- EuFeGe3 (I4mm): PBEsol+U magnetic moment per atom 1.38 Bohr magnetons per atom
- Mn2CoZn (P4mm), at a pressure of 10 GPa: r²SCAN magnetic moment per atom 1.76 Bohr magnetons per atom
- Cs2NaLiMn2Te4 (C222): PBEsol+U (remark: not the ground state) magnetic moment per atom 1.00 Bohr magnetons per atom
- CuSiS3 (C2/m): HSE06 magnetic moment per atom 0.20 Bohr magnetons per atom
- MoCo3 (Pm-3m): OFR2 magnetic moment per atom 0.22 Bohr magnetons per atom
- Pt2NiIn (P4/mmm): GGA-PBEsol magnetic moment per atom 0.15 Bohr magnetons per atom
- LaMn2AlGaC (P4mm): GGA-PBEsol magnetic moment per atom 0.25 Bohr magnetons per atom
- W3Fe5 (P4/mmm): AM05+SOC magnetic moment per atom 1.18 Bohr magnetons per atom
- Ti3Mg5 (Pmmm): GGA-PBEsol magnetic moment per atom 0.24 Bohr magnetons per atom
- HfCoNiIn (I-4m2): LDA magnetic moment per atom 0.00 Bohr magnetons per atom
- MnSeF (P3m1): LDA (VWN) magnetic moment per atom 1.33 Bohr magnetons per atom
- Pt4Ni6LiAu (I4/mmm): vdW-DF magnetic moment per atom 0.35 Bohr magnetons per atom
- BaCoAsO6 (P312): SOGGA magnetic moment per atom 0.22 Bohr magnetons per atom
- MoVTe4 (P-6m2): r²SCAN magnetic moment per atom 0.17 Bohr magnetons per atom
- Nb3Ni (Pm-3n), cell parameters taken from Nb3Pt: TM magnetic moment per atom 0.00 Bohr magnetons per atom
- TaNbMoNi (F-43m), on the lattice of TaNbMoRh: r²SCAN magnetic moment per atom 0.26 Bohr magnetons per atom
- Mn3AuN (Pm-3m): GGA-PBEsol (remark: not the ground state) magnetic moment per atom 1.90 Bohr magnetons per atom
- YNi2Al3 (P6/mmm), cell parameters taken from YPd2Al3: BLYP magnetic moment per atom 0.00 Bohr magnetons per atom
- A15 Fe (Pm-3n), +1.2% biaxial strain in the (001) plane: mTASK magnetic moment per atom 2.87 Bohr magnetons per atom [measured: unstrained Fe (bcc, Im-3m): saturation moment per atom 2.2 μB]
- Ti2Ge2O7 (C2/m): TM magnetic moment per atom 0.17 Bohr magnetons per atom
- AgMnInTe3 (P1), -1.5% isotropic strain within the (100) plane: r²SCAN magnetic moment per atom 0.00 Bohr magnetons per atom
- FeCuN (P4/nmm), at a pressure of 8 GPa: HSE06 magnetic moment per atom 1.41 Bohr magnetons per atom
- L12 PtNi3 (Pm-3m), +1.5% isotropic strain within the (001) plane: WC magnetic moment per atom 0.60 Bohr magnetons per atom [measured: unstrained PtNi3 (Cu3Au type (L1_2), ordered, Pm-3m): saturation moment per atom 0.38 μB (annealed, ordered; extrapolated to 0 K)]
- AgCuAsO4 (I-4), +4.5% shear deformation between [100] and [001]: PBEsol+SOC magnetic moment per atom 0.14 Bohr magnetons per atom
- Nd2AuZnSi2 (P-6m2): GGA-PBEsol magnetic moment per atom 1.20 Bohr magnetons per atom
- MnFe7 (Fm-3m): WC magnetic moment per atom 2.72 Bohr magnetons per atom
- CaMn2As2 (P-3m1), under biaxial strain of +3% in the (0001) plane, other dimensions fixed: GGA-PBEsol (remark: not the ground state) magnetic moment per atom 1.00 Bohr magnetons per atom
- CeAu2Al (Fm-3m), on the lattice of CeAu2In: WC magnetic moment per atom 0.15 Bohr magnetons per atom
- Mn2NiPt9 (P-3m1): r2SCAN+SOC magnetic moment per atom 0.87 Bohr magnetons per atom
- Fe6BSiGe (P-6): LDA magnetic moment per atom 1.33 Bohr magnetons per atom
- SrRhO3 (Imma): HSE06 magnetic moment per atom 0.20 Bohr magnetons per atom
- VPt3 (Pm-3m), ε = +2% along [111], all other strain components zero: r²SCAN (remark: doubtful) magnetic moment per atom 0.33 Bohr magnetons per atom [measured: unstrained VPt3 (Pm-3m): saturation moment per atom 0.025 μB (4.2 K, high-field magnetization to 150 kOe)]